{"formula": "NiO", "sg": "R-3m", "case": "Au substituting for Ni (AuNi), substitution level 1/14", "xc": "LAK", "remark": "doubtful: it includes the strain energy of another functional's geometry", "substitution energy E_sub [eV]": 5.2}
{"formula": "Cu2ScGaO4", "sg": "P-3m1", "xc": "DFT (PBEsol)", "elastic stiffness c33 [GPa]": 440.7, "elastic stiffness c44 [GPa]": 22.88, "Poisson's ratio from the Hill-averaged bulk and shear moduli": 0.353}
{"formula": "In2GaAs3", "sg": "Imm2", "case": "(100) surface, 8.5 Å film", "xc": "DFT (LDA)", "ionization energy [eV]": 5.1}
{"formula": "Mg3MnO4", "sg": "C2/m", "case": "neutral O vacancy (next to 5 Mg and 1 Mn), 32-atom cell", "xc": "DFT (PBEsol)", "average nearest-neighbor outward relaxation at the defect site [Å]": 0.003, "maximum change in position of a host atom [Å]": 0.111}
{"formula": "(010) CaLiN surface", "sg": "Pnma", "case": "thickness t = 3.6 Å", "xc": "DFT (PBEsol)", "computed bandgap [eV]": 0.2}
{"formula": "ordered Na0.5Li0.5Se", "sg": "P3m1", "xc": "PBE+D3(BJ)", "electron band mass [m₀]": 0.21}
{"formula": "SnGe4SeTe4", "sg": "Cm", "case": "neutral Ge vacancy (VGe) (site 4 of 4), vs. pure elements, 30 atoms/cell", "xc": "DFT (PBEsol)", "remark": "doubtful: it includes the strain energy of another functional's geometry", "defect formation enthalpy ΔH_f [eV]": 1.0}
{"formula": "C40 NbSi2", "sg": "P6222", "xc": "PET-OMat-S (machine-learned potential)", "V/N [Å^3/atom]": 15, "measured": "volume = 14.60 Å³/atom (diffraction)"}
{"formula": "LiSr2Ge3", "sg": "Pnnm", "xc": "DFT (LDA)", "density of states N(E) averaged over approximately E_F ± 0.4 eV [states/eV per atom]": 0.243}
{"formula": "(010) ordered CuCl0.5Br0.5 surface", "sg": "Pmc21", "case": "thickness t = 13.2 Å", "xc": "DFT (LDA)", "ionization energy [eV]": 5.4}
{"formula": "ordered Ga0.5Al0.5N", "sg": "P3m1", "case": "neutral Ga vacancy (VGa) (site 1 of 2), vs. pure elements, 32 atoms/cell", "xc": "DFT (PBEsol)", "defect formation enthalpy ΔH_f [eV]": 7.5}
{"formula": "Te11Se", "sg": "P1", "case": "neutral Se-on-Te antisite (site 1 of 6), 36-atom cell", "xc": "DFT (PBEsol)", "average nearest-neighbor outward relaxation at the defect site [Å]": -0.091, "maximum change in position of a host atom [Å]": 0.106}